First-principles data

formula, space group, case, theory, computed min. direct gap [eV], experiment
N2NbO4Sr2Ta, P4cc, P = 7.5 GPa, DD-RSH-CAM, 3.193, -
KrF3, P21/c, at 1 GPa, SOGGA, 2.616, -
N, C2/m, P = 1.5 GPa, DD-RSH-CAM, 14.51, "N2 (Pa-3): optical gap 8.5 eV (film, 6 K, VUV absorption)"
C5N4, R3c, P = 2 GPa, DD-r²SCANH, 9.239, -
3R-AgInO2, -, +3.38% [1-100]/[11-20] shear strain, SCAN+rVV10, 1.397, "unstrained AgInO2 (3-layer polytype, R-3m): smallest direct gap 3.0 eV (powder, diffuse reflectance)"
Cd6S2SeTe3, P3m1, -, r²SCANh, 1.041, -
K2SrZn2S4, C2/m, -, HSE06, 3.390, -
In2Os, Fddd, -, HSE06, 1.254, -
PbS3Sn, Cmcm, -, AM05, 0.916, "PbS3Sn (orthorhombic, Pnma): band gap 1.05 eV"
Cd4PbS3Se2, R3m, -, PBE0, 2.244, -
AuPbTeF, P4/nmm, -, HSE06, 1.479, -
Bi2Te3, Fdd2, -1% (100) biaxial strain, PBEsol, 0.380, unstrained Bi2Te3 (R-3m): smallest direct gap 0.18 eV